Task: estimate the PBEsol result for Sn2SiGeO8 (space group Immm).
Answer: density 6.222 g/cm³, mean distance to the nearest neighbour 1.863 Å, lattice constant a 6.019 Å, lattice constant b 6.367 Å, lattice constant c 6.492 Å and mean distance from Si to its 6 nearest neighbours 1.832 Å

Task: estimate the PBEsol result for the (001) facet of orthorhombic TiYO3 (7.8 Å slab) (remark: doubtful: it includes the strain energy of another functional's geometry).
Answer: surface energy 1.39 J/m2

Task: estimate the r2SCAN+rVV10 result for the (100) facet of Ge2Si (space group Imma) (7.9 Å slab, dangling bonds saturated with H).
Answer: electron affinity 3.22 eV

Q: What does HSE06 give for the (100) surface of GaAl4As5 (space group I-4) (9.0 Å film)?
A: The ionization energy is 5.28 eV.

Task: estimate the r2SCAN+D3(BJ) result for aluminum oxychloride (AlOCl) (space group Pmmn).
Answer: lattice constant a 3.134 Å, lattice constant b 3.610 Å, lattice constant c 7.758 Å, density 2.968 g/cm³, mean distance to the nearest neighbour 2.000 Å and mean spacing of the layers 7.758 Å
Experimentally, AlOCl (Pmmn) has a = 3.61, b = 3.62, c = 7.67 Å (diffraction, on the paper's own axes) and a density of 2.6 g/cm³ (powder, X-ray density, X-ray diffraction).

Task: estimate the WC result for Ge5C3 (space group P-43m) (remark: doubtful: it includes the strain energy of another functional's geometry).
Answer: energy of formation 0.61 eV/atom

Task: estimate the WC result for the (100) facet of C54 titanium disilicide (6.0 Å slab).
Answer: calculated band gap 0.00 eV
In the lab, bulk TiSi2 (Fddd) shows a band gap of 0 eV (a metal, no gap).

Task: estimate the PBEsol result for Al3GaN4 (space group P-42m) ((001) biaxial strain, ε_∥ = -3%).
Answer: lattice constant a 4.275 Å and lattice constant c 4.543 Å

Q: What does PET-MAD-S 1.6 (machine-learned potential) give for the (110) surface of TiHfCN (space group P4/mmm) (8.9 Å film)?
A: The surface energy is 1.67 J/m2.

Task: estimate the WC result for the (001) surface of diamond cubic Si (space group Fd-3m) (5.5 Å film, hydrogen-capped).
Answer: calculated band gap 1.94 eV
In the lab, bulk Si (cubic, Fd-3m) shows a band gap of 1.12 eV (298 K).

Q: What does PBEsol give for NaLiCa6N2 (space group P-6m2)?
A: The energy of formation is -0.49 eV/atom.

Q: What does PBE give for the (110) facet of SnAgLi2 (space group F-43m) (7.0 Å slab)?
A: The surface energy is 0.70 J/m2.